Calculated properties

We ran LDA on delta-AlO(OH) [Pmn2_1] and found that its effective isotropic shear modulus μ is 162 GPa, its isotropic Young's modulus is 381 GPa, its isotropic Poisson's ratio is 0.178, its c11 is 438 GPa, its c12 is 87.0 GPa and its c13 is 96.6 GPa. In the lab, it shows a shear modulus of 145.2 GPa (single crystal, Brillouin scattering).
When half-Heusler ZrCoSb [F-43m] is calculated with revPBE, the formation enthalpy is -0.7 eV/atom.
When Mn3Ta2O8 [I4_1/a] is calculated with BEEF-vdW, the calculated smallest valence-to-conduction band separation at the same k-point is 1.88 eV.
When perovskite BaZrS3 [Pnma] is calculated with r²SCAN, the static k value is 75. Measurements on it find a static permittivity of 80 (distorted perovskite (GdFeO3 type), single crystal, impedance spectroscopy).
When orthopyroxene MnGeO3 is calculated with revPBE, the a-axis length is 5.602 Å, the unit cell dimension b is 19.680 Å and the unit-cell edge length c is 9.588 Å. Experimentally, it has a = 5.477, b = 19.267, c = 9.248 Å (diffraction, on the paper's own axes).
We ran r²SCAN+rVV10, corrected for spin-orbit coupling on Tl4PbTe3 [I4/mcm] and found that its formation enthalpy is -0.3 eV/atom.
When monoclinic Cu2SnS3 is calculated with PBE0, the mean atomic volume is 20 A^3/atom. Measurements on it find a volume of 20.06 Å³/atom (293 K, diffraction).
We ran rev-vdW-DF2 on ThOS [P4/nmm] and found that its a-axis length is 3.965 Å and its unit-cell edge length c is 6.761 Å. Experiment gives it a = 3.963, c = 6.746 Å (PbFCl type).
When Rb3Nb2AsSe11 [Cc] is calculated with GGA-PBEsol, the mean atomic volume is 29 A^3/atom. When Rb3Nb2AsSe11 (Cc) is measured, the volume is 29.12 Å³/atom (diffraction).
We ran HSE on cubic KTaO3 (remark: of the electrons alone, at long wavelengths) and found that its refraction index is 2.13 and its refractive index anisotropy (Δn) is 0.000. As measured, it has a refractive index of 2.24 (cubic perovskite, at 633 nm, 298 K).
We ran r²SCANh on Ti2InC [P63/mmc] and found that its incompressibility is 144 GPa. When it is measured, the bulk modulus is 148 GPa (MAX phase).
When Li2ZrF6 [P-31m] is calculated with vdW-DF3-opt2, the a-axis length is 4.973 Å and the unit-cell edge length c is 4.653 Å. In the lab, it shows a = 4.98, c = 4.66 Å.
When cassiterite (SnO2) is calculated with r²SCAN, the mean atomic volume is 12 A^3/atom. Experimentally, it has a volume of 11.92 Å³/atom (diffraction).
We ran LDA on Sr [Fm-3m] and found that its mean atomic volume is 49 A^3/atom. When it is measured, the volume is 56.32 Å³/atom (diffraction).
We ran HSE on CoNb2O6 [Pbcn] (structure relaxed with r2SCAN+D3) (remark: on the structure from r²SCAN+D3, of the electrons alone, at long wavelengths) and found that its refraction index is 2.24 and its refractive index anisotropy (Δn) is 0.119.
When L12 ZrRh3 is calculated with LDA, the mean atomic volume is 15 A^3/atom. In the lab, ZrRh3 (Pm-3m) shows a volume of 14.68 Å³/atom (diffraction).